Simulation summary

- Se2Te2TiZr, 2D sheet, +1.5% biaxial strain in its plane: PBE avg. in-plane σ2D (tension > 0) 0.983 N/m
- Li2V4O11 in C2/m: PBE+U lattice parameter a 15.11 angstrom, lattice constant b 3.567 angstrom, unit cell dimension c 9.056 angstrom, β angle of the conventional unit cell 124.8 deg
- AlInN2 in #156: HSE06@PBE calculated energy gap 2.06 eV; vs experiment: Al0.5In0.5N (alloy, wurtzite, P63mc): optical gap 2.56 eV (film, sputtered on sapphire, degenerate n-type 10^20-10^21 cm-3, Burstein-Moss shifted)
- BSn2Zr6 in #189: PET-OMat-S (machine-learned potential) elastic stiffness c44 71.98 GPa
- AsGa4P2Sb in #160: PBE cell volume per atom 23.8 Å³/atom
- NbMo2ReS8 in P-6m2: PBE+D3(BJ) formation energy from the elements -0.88 eV/atom
- CdMgTe3Zn in #156: PBEsol lowest q = 0 optical phonon frequency ν_opt (minus sign if imaginary) 26.02 cm-1
- HfN8Si4Ti in #6: PBE calculated energy gap 1.99 eV
- CuMgO6Zn4 in #156, -3% biaxial strain in the (0001) plane: PBE cell volume per atom 11.9 Å³/atom
- Ba2CdHgO4 in #31: PBEsol cell volume per atom 17.2 Å³/atom
- CuPt-ordered AlAs2Ga in #160: PET-OMat-S (machine-learned potential) incompressibility 63 GPa
- Fe2Pd in #187: SevenNet-l3i5 (machine-learned potential) lowest q = 0 optical phonon frequency ν_opt (minus sign if imaginary) 48.25 cm-1
- Ag3AuIn4 in #156, +2.4% uniaxial strain along [0001]: RPBE+D3 calculated energy gap 0.00 eV
- TiMo2ReS8 in P-6m2: rev-vdW-DF2 highest spin magnetic moment among all atomic sites 0.469 μB
- Mg5Se2Te3 in #160: PBE direction-averaged hole mass mh (harmonic mean) 0.505 m₀
- NbPtS4 in #10: rev-vdW-DF2 total density of states (TDOS) at EF 0.661 states/eV per atom
- GeO8PbSi2 in #12: PBEsol (remark: doubtful) average high-frequency dielectric constant 4.651, n_avg (long-wavelength limit, mean over directions) 2.157
- MoN3W2 in #139, at 2 GPa: r2SCAN lattice parameter a 2.893 angstrom, unit cell dimension c 14.65 angstrom, density ρ 13.69 g cm⁻³, mean NN distance 2.119 angstrom, minimum distance from W to its nearest neighbors 2.156 angstrom, longest W bond length in the first coordination shell 2.235 angstrom
- Cs2F6Th in #189: SevenNet-0 (machine-learned potential) formation energy from the elements -3.56 eV/atom
- Ba2SSe in #123: PBEsol calculated lowest direct band-gap energy E_dir 1.853 eV
- alpha-tungsten monoboride, -2% uniaxial strain along [110]: SevenNet-0 (machine-learned potential) cell volume per atom 10.5 Å³/atom; vs experiment: unstrained WB (I41/amd): volume 10.27 Å³/atom (diffraction)
- antiperovskite Sc3BIn in Pm-3m: PBEsol density ρ 4.353 g cm⁻³, mean NN distance 2.508 angstrom, lattice parameter a 4.632 angstrom, average of the 12 shortest interatomic distances from the In site 3.275 angstrom; vs experiment: a = 4.56 Å (diffraction)
- Cl2N2SnZr, 2D sheet, +2% biaxial strain in its plane: PBE ionization potential (IP) 7.07 eV
- Ge3O4Sn in #65: PBEsol calculated energy gap 0.00 eV
- Co2Mn3O8Sb in #166: PBE+U lattice parameter a 6.128 angstrom, unit cell dimension c 15.57 angstrom
- Pd2InSb in P4/mmm: PBEsol average vF 6.791 10⁵ m/s
- C2GeSi3 in #156: PBE lattice parameter a 3.210 angstrom, unit cell dimension c 8.827 angstrom, density ρ 3.813 g cm⁻³, mean NN distance 1.985 angstrom
- F6NiTi in #225, on the lattice of NiZrF6: PBE incompressibility 46 GPa
- CoNiPt2Si4 in #6, -1% uniaxial strain along [001]: PBEsol longest Co bond length in the first coordination shell 2.407 angstrom, average strain perpendicular to the loading direction 0.335 %
- WMo2N3 in C2/m, +2.4% uniaxial strain along [001]: r2SCAN average DOS within approximately ±0.4 eV of the Fermi level 0.458 states/eV per atom
- PbS3Sn in #160: PET-OMat-S (machine-learned potential) formation energy from the elements -0.35 eV/atom
- GaLi2Mn3O8 in #166, at 4 GPa: PBEsol magnetic moment per atom 0.57 μB/atom